DFT results

Tl3SbTe3 in R3m by PBEsol => volume 33 Å3/atom
Ga₃InN₃As in P3m1, No. 156 by PBE => volume 16 Å3/atom
Rb2SrBaBr6 in P21/c by PBE+D3(BJ) => computed electronic band gap 4.4 eV
NbCuO₃ in R3̄c, No. 167, (0001)-plane biaxial strain: -1% by PBE => volume 11 Å3/atom; vs experimental value: unstrained NbCuO3 (C2/m): volume 13.54 Å³/atom (diffraction)